At the r2SCAN+D3(BJ) level, monoclinic NbPtS2Se2 in P2/m, monoclinic shows a formation energy of -0.66 eV per atom.

At the PET-MAD-S 1.6 (machine-learned potential) level, hexagonal GaSc5N6 in P-6m2, hexagonal shows a bulk modulus of 159 GPa.

At the GGA-PBEsol level, monoclinic Zr2Ti2CoPt in C2/m, monoclinic (+1% biaxial strain parallel to (100)) shows a lattice constant a of 8.642 Å, a lattice constant b of 5.354 Å, a lattice constant c of 5.326 Å, a density of 8.831 g/cm³, a mean distance to the nearest neighbour of 2.665 Å and a shortest distance from Co to its first shell of neighbours of 2.542 Å.

At the PET-MAD-S 1.6 (machine-learned potential) level, cubic Mg2AgCd in Fm-3m, cubic (ε_[111] = -1%, uniaxial) shows an energy relative to the unstrained cell of 0.788 meV/atom and a uniaxial stress, positive in tension of -1.338 GPa.

At the GGA-PBE level, ZrTi7Co8 in I4/mmm shows a largest spin moment on one atom of 0.930 μB.

As measured, NaN3 (C2/m) has a = 6.211, b = 3.658, c = 5.323 Å (on the paper's own axes). As measured, NaN3 (hexagonal, R-3m) at ambient pressure has a density of 1.846 g/cm³ (293 K). At the GGA-PBEsol level, monoclinic NaN3 in C2/m, monoclinic (under 3 GPa) shows a lattice constant a of 5.786 Å, a lattice constant b of 3.547 Å, a lattice constant c of 5.010 Å, a density of 2.140 g/cm³, a mean distance to the nearest neighbour of 1.479 Å and a shortest distance from Na to its first shell of neighbours of 2.377 Å.

According to HSE06@PBE, InGaAl2O6 in R3 (+3% uniaxial strain along [11-20]) has a theoretical band gap of 4.57 eV.

According to SevenNet-0 (machine-learned potential), Ca2BeF6 in Immm has a formation energy of -3.33 eV per atom.

According to PET-MAD-S 1.6 (machine-learned potential), Cs2RbBiF6 in Fm-3m (remark: without LO-TO splitting) has a highest zone-center phonon of 447 cm⁻¹.

According to PET-MAD-S 1.6 (machine-learned potential), orthorhombic Ca3CdF8 in Cmmm, orthorhombic has a formation energy of -3.83 eV per atom.

According to LAK, B2 AgZn (-2.25% equibiaxial strain in (001), other strain components zero) (remark: doubtful) has an energy relative to the unstrained cell of 10.82 meV/atom.

According to PBEsol0, hexagonal BaGaBO3F2 in P-62c, hexagonal (same cell size and shape as BaAlBO3F2) has a theoretical smallest direct gap of 8.194 eV.

At the PET-OMat-S (machine-learned potential) level, AsAlN2 in P3m1 shows a formation energy of -0.25 eV per atom.

According to r²SCAN, monoclinic AlGaNP in Pm, monoclinic (+1.5% [001]/[100] shear strain) has an energy relative to the unstrained cell of 0.627 meV/atom and a shear stress of 0.867 GPa.

At the GFN1-xTB (tight binding) level, monoclinic SnSi5C6 in C2, monoclinic (under 20 GPa) shows a hole mass (harmonic mean over directions) of 0.810 m_e.

According to r²SCAN, monoclinic Si8C7Ge in Pm, monoclinic has a density of states within about 0.4 eV of the Fermi level of 0.072 states/eV per atom.

At the GGA-PBE level, orthorhombic Zn4SeTe3 in Pmm2, orthorhombic (same cell size and shape as Mn4SeTe3) shows a theoretical band gap of 0.95 eV.

In experiments on Ge (P43212), the volume is 20.45 Å³/atom (diffraction). According to GFN1-xTB (tight binding), tetragonal Ge in P4_32_12, tetragonal has a volume of 22.4 Å³ per atom.

According to LDA, orthorhombic ZnIn2S4 in Ama2, orthorhombic (remark: doubtful: it includes the strain energy of another functional's geometry) has an energy relative to the I-4 order of 13.81 meV/atom.

At the HSE06@PBE level, MgCd3Zn2S6 in P3m1 (+1% biaxial strain in the (0001) plane) shows a theoretical smallest direct gap of 2.386 eV.

At the rev-vdW-DF2 level, trigonal WMo2S4Se2 in P3m1, trigonal (+2.25% [1-100] uniaxial strain, lateral dimensions fixed) shows an electron effective mass of 0.63 electron masses.

At the SevenNet-l3i5 (machine-learned potential) level, monoclinic HfWO5 in Cc, monoclinic (remark: without LO-TO splitting) shows a highest zone-center phonon of 916 cm⁻¹.

At the LDA level, cubic CuInCr4S8 in F-43m, cubic (remark: doubtful) shows a density of states within about 0.4 eV of the Fermi level of 0.176 states/eV per atom and a spin polarisation near the Fermi level of 34.89 %.

At the GGA-PBE level, trigonal Ga2AsSb in P3m1, trigonal (+2% biaxial strain parallel to (0001)) shows a lattice constant a of 4.308 Å, a lattice constant c of 6.915 Å, a density of 5.022 g/cm³, a mean distance to the nearest neighbour of 2.569 Å, a shortest distance from Ga to its first shell of neighbours of 2.508 Å and a longest distance from Ga to its first shell of neighbours of 2.702 Å.